DFT results

TiRuNi3Co3 (Amm2), on the lattice of TiRuNi3Al3 by DFT (r2SCAN) (remark: doubtful: the cell isn't fully relaxed) => net magnetic moment 0.95 μB per atom
Mn5Ni6Si (Immm) by DFT (r2SCAN) => net magnetic moment 1.93 μB per atom
TiMnAs (P-62m), spins parallel by AM05 => net magnetic moment 0.13 μB per atom
RuPd2Au6 intermetallic (Immm, orthorhombic) by GAM (remark: doubtful) => net magnetic moment 0.30 μB per atom
MnFe2CoNi (Fmm2) by DFT-PBEsol => net magnetic moment 1.47 μB per atom
UNCl (P4/nmm), +2% uniaxial strain along [001] by optB86b-vdW+U+SOC => net magnetic moment 0.50 μB per atom
TaMnNi2 intermetallic (P4/mmm, tetragonal) by DFT-PBEsol => net magnetic moment 0.44 μB per atom
Y3Co2Zn intermetallic (P4/mmm, tetragonal) by GAM => net magnetic moment 0.14 μB per atom
Rh4NiCu intermetallic (P3m1, trigonal), -0.8% uniaxial strain along [0001] by DFT (r2SCAN) => net magnetic moment 0.66 μB per atom
CrSn2 (P6222), -0.75% biaxial strain in the (0001) plane by v2-sregTM => net magnetic moment 0.85 μB per atom
HfVSeTe3 (Pm), on the lattice of HfNbSeTe3 by DFT-PBEsol => net magnetic moment 0.23 μB per atom
PbRhF6 (R-3) by BEEF-vdW => net magnetic moment 0.12 μB per atom
Fe2Pd3Ni3 intermetallic (Pmmm, orthorhombic), -3% biaxial strain in the (001) plane, other dimensions held by r²SCAN+rVV10 => net magnetic moment 1.22 μB per atom
Ni5Cu2 intermetallic (Immm, orthorhombic) by DFT-PBEsol => net magnetic moment 0.34 μB per atom
C16Co2F24Se8 (P-1), on the lattice of C16Co2F24S8 by PBEsol+SOC => net magnetic moment 0.00 μB per atom
FeGe2 (P4/mmm), spins alternating (100) planes by WC => net magnetic moment 0.00 μB per atom
cobalt silicide (Co3Si) (Fm-3m, cubic), on the lattice of Ru3Si by DFT-PBEsol => net magnetic moment 1.12 μB per atom
indium zinc vanadium fluoride (InZnVF6) (P312, trigonal), spins alternating (10-11) planes by hybrid DFT (HSE06) => net magnetic moment 0.00 μB per atom
Hf3FeIr2 (P4/mmm), on the lattice of Hf3FeCo2 by MS0 (remark: doubtful) => net magnetic moment 0.19 μB per atom
FeRuZn6 intermetallic (Cmcm, orthorhombic), +2.25% shear strain between [010] and [001] by hybrid DFT (HSE06) => net magnetic moment 0.00 μB per atom
VFe5Cu2 intermetallic (I4/mmm, tetragonal) by DFT-PBEsol (remark: doubtful) => net magnetic moment 1.29 μB per atom
B2 CoFe, +1.6% uniaxial strain along [001] by WC => net magnetic moment 2.22 μB per atom [expt.: unstrained CoFe (Pm-3m): saturation moment per atom = 2.4 μB (nearly complete atomic order)]
NiPt intermetallic (P2/m, monoclinic), +1% uniaxial strain along [001] by hybrid DFT (HSE06) => net magnetic moment 0.68 μB per atom [expt.: unstrained Ni0.5Pt0.5 (alloy, Fm-3m): saturation moment per atom = 0.22 μB (average moment per atom)]
Mg2FeO4 (Cmmm), spins 120° spiral by DFT-PBEsol => net magnetic moment 0.00 μB per atom
iron iridium nitride (Fe3IrN) (Pm-3m, cubic) by hybrid DFT (HSE06) => net magnetic moment 1.97 μB per atom
tantalum titanium oxide (Ta2TiO6) (C2/m, monoclinic), C2/m order with 33% unlike pairs by hybrid DFT (HSE06) => net magnetic moment 0.11 μB per atom
La2Co2SiGeP2 (P21/m, monoclinic), spins ferromagnetic by DFT (r2SCAN) => net magnetic moment 0.15 μB per atom
barium lanthanum iron oxide (BaLaFeO4) (I4mm, tetragonal) by SCAN => net magnetic moment 0.68 μB per atom
SrCu3Ge4O12 (Im-3, cubic), +2% biaxial strain in the (001) plane by DFT (LDA) => net magnetic moment 0.10 μB per atom
Ni2AgCu5 intermetallic (C2/m, monoclinic), +2% uniaxial strain along [001] by DFT (r2SCAN) => net magnetic moment 0.09 μB per atom
Fe2Co5Zn intermetallic (I4/mmm, tetragonal) by optPBE-vdW => net magnetic moment 1.63 μB per atom
FeNi5 (Cmmm), on the lattice of FePd5 by DFT-PBEsol => net magnetic moment 1.06 μB per atom